Simulation summary

## monoclinic ordered CsAl0.5Ga0.5S2 in C2
PBEsol results
theoretical band-gap energy: 3.15 eV

## monoclinic ordered Na0.5Li0.5YSe2 in Cm, on the lattice of NaLiY2S4
r²SCAN results
mean NN distance: 2.707 Å
mean distance d_avg of the 6 nearest atoms from the Se site: 2.778 Å

## orthorhombic YSc2N3 in Immm, +0.5% uniaxial strain along [100]
PBEsol results
ΔE vs. the undeformed cell: 0.294 meV atom⁻¹
σ (uniaxial, tension positive): 1.739 GPa

## hexagonal ordered W0.5Mo0.5Co3 in P-6m2, -0.8% biaxial strain in the (11-20) plane
PBE results
unit cell dimension a: 5.080 Å
unit-cell parameter c: 4.055 Å
D_calc: 11.53 g/cc
mean NN distance: 2.484 Å
shortest Co nearest-neighbour distance: 2.462 Å
maximum distance from Co to its first-shell neighbors: 2.650 Å

## tetragonal W2AuAl5 in P4/mmm, +0.5% biaxial strain in the (001) plane
EAM (force field) results
volume: 17.0 Å³/atom

## molybdenum diselenide, isolated sheet
PBE0@PBE results
EA: 3.05 eV

## orthorhombic IrCu in Cmmm
LAK results
mean density of states in a window of roughly ±0.2 eV centred on E_F: 0.969 states/eV per atom
average Fermi velocity: 4.258 10⁵ m/s

## tetragonal Pb2NbSnO6 in P4mm
PBEsol results
volume: 14.5 Å³/atom

## TaWTe4, isolated sheet
LDA+SOC results
mean density of states in a window of roughly ±0.2 eV centred on E_F: 0.634 states/eV per atom

## rhombohedral HPTe3 in R-3
PET-OMat-S (machine-learned potential) results
enthalpy of formation: 0.34 eV per atom

## monoclinic ordered Ga0.5Al0.5P0.75As0.25 in Pm
PBEsol results
remark: without LO-TO splitting
highest-frequency Γ mode without LO–TO splitting: 430 cm-1

## LiIrAl2 in Fm-3m
PBE results
unit cell dimension a: 6.040 Å
D_calc: 7.630 g/cc
mean NN distance: 2.615 Å
experiment: a = 6.006 Å (diffraction)

## L10 IrMn in P4/mmm, -1.2% biaxial strain in the (110) plane
SevenNet-l3i5 (machine-learned potential) results
ΔE vs. the undeformed cell: 3.910 meV atom⁻¹
average in-plane normal stress (+ tensile, − compressive): -4.200 GPa

## Sr4Te3Se in Pm-3m
HSE06@PBE results
theoretical min. direct gap: 2.530 eV

## trigonal MoSSe in P3m1
rev-vdW-DF2 results
D_calc: 6.055 g/cc
mean NN distance: 2.468 Å
unit cell dimension a: 3.223 Å
unit-cell parameter c: 6.310 Å
mean distance d_avg of the 6 nearest atoms from the Mo site: 2.494 Å

## trigonal Al4B4Sb5As3 in P3m1
MACE-MPA-0 (machine-learned potential) results
lowest zone-centre optic mode frequency (negative when imaginary): 29.15 cm-1

## ZrSSe, sheet
HSE06@PBE results
theoretical min. direct gap: 2.310 eV

## WMo in P21/m
MACE-MPA-0 (machine-learned potential) results
volume: 15.9 Å³/atom

## orthorhombic Mg14WGa in Amm2
PBEsol results
volume: 20.6 Å³/atom

## cubic MgBNi3 in Pm-3m
revPBE results
volume: 11.8 Å³/atom

## tetragonal Y2ScAlO6 in P4/mmm
PBE results
remark: doubtful
hole effective mass (harmonic mean over directions): 0.886 m0

## WMo3N4 in P-6m2
PBE results
bulk modulus: 352 GPa

## trigonal ordered ZnSe0.5S0.5 in P3m1, P3m1 order with 25% unlike pairs
PBEsol results
unit cell dimension a: 3.884 Å
unit-cell parameter c: 12.73 Å
D_calc: 4.826 g/cc
mean NN distance: 2.360 Å

## MgZnO2 in R-3m, +1.5% biaxial strain in the (0001) plane
PBE results
conduction-band effective mass: 0.26 m0